First-principles data

Zr₂HfNbSe₈ (C2/m) by rVV10 => cell volume per atom 25 A^3/atom
W2TiSi2C5 (R3m), +2% uniaxial strain along [0001] by hybrid DFT (HSE06) => cell volume per atom 12 A^3/atom
CaMgIn (P4/nmm), at 4 GPa by r2SCAN+SOC => cell volume per atom 25 A^3/atom
Ca₃S₂BrCl (Cm) by DFT (LDA) => cell volume per atom 26 A^3/atom
NbTiGeSi₃ (C2) by PET-OMat-S (machine-learned potential) => cell volume per atom 15 A^3/atom
VCuAl (P4/nmm) by MACE-MPA-0 (machine-learned potential) => cell volume per atom 13 A^3/atom
A15 Cr₃Pt, at 3 GPa by DFT-PBEsol => cell volume per atom 12 A^3/atom; vs lab value: Cr3Pt (Pm-3n) at ambient pressure: volume = 13.08 Å³/atom (diffraction)
RbNaS (P6̄m2) by DFT-PBEsol => cell volume per atom 29 A^3/atom; vs lab value: RbNaS (P4/nmm): volume = 27.78 Å³/atom (diffraction)
CaMg₃La₂ (P4/mmm) by DFT-PBEsol => cell volume per atom 30 A^3/atom
Ti2AlRh (P4/mmm) by HSE12 => cell volume per atom 15 A^3/atom
ordered Zr₀.₅Ti₀.₅PdCuIn (P4̄m2) by HSE03+SOC => cell volume per atom 17 A^3/atom
Ni₃Zn₃Ge (R3̄m) by r2SCAN+rVV10 => cell volume per atom 13 A^3/atom